First-principles data

## Cs3Ca2I7 (No. 139)
r2SCAN+rVV10 results
volume: 47.9 Å³/atom

## BiIn2RuO8 (No. 65)
r2SCAN results
volume: 12.6 Å³/atom

## C4H4BrCuO4PS (No. 14)
r2SCAN+rVV10 results
volume: 12.3 Å³/atom
experimental value: volume 12.62 Å³/atom (291 K, diffraction)

## Ca2Cu3AuAs4 (P-4m2)
r2SCAN results
volume: 18.4 Å³/atom

## Ca4PdPt2Ag (No. 166)
r2SCAN results
volume: 21.8 Å³/atom

## Ra2ScAmO6 (Fm-3m)
r2SCAN results
volume: 15.6 Å³/atom

## C9H9NO3 (No. 2)
r2SCAN+rVV10 results
volume: 9.2 Å³/atom
experimental value: volume 9.67 Å³/atom (90 K, diffraction)

## RbLi2P (No. 59)
r2SCAN results
volume: 23.4 Å³/atom

## La2Rh7P4 (No. 31)
r2SCAN results
volume: 16.1 Å³/atom

## ZrPd8Sn2 (No. 12)
r2SCAN results
volume: 16.4 Å³/atom

## NiPd14In (No. 38)
r2SCAN results
volume: 15.0 Å³/atom

## Fr2MnH5 (No. 107)
r2SCAN results
volume: 24.1 Å³/atom

## Dy2Ir3Ge5 (No. 72)
r2SCAN results
volume: 17.9 Å³/atom

## FeNiGaAl (No. 47)
r2SCAN results
volume: 12.1 Å³/atom

## VZn13 (C2/m)
r2SCAN results
volume: 14.8 Å³/atom

## KBa2PuO6 (No. 14)
r2SCAN+U results
volume: 17.7 Å³/atom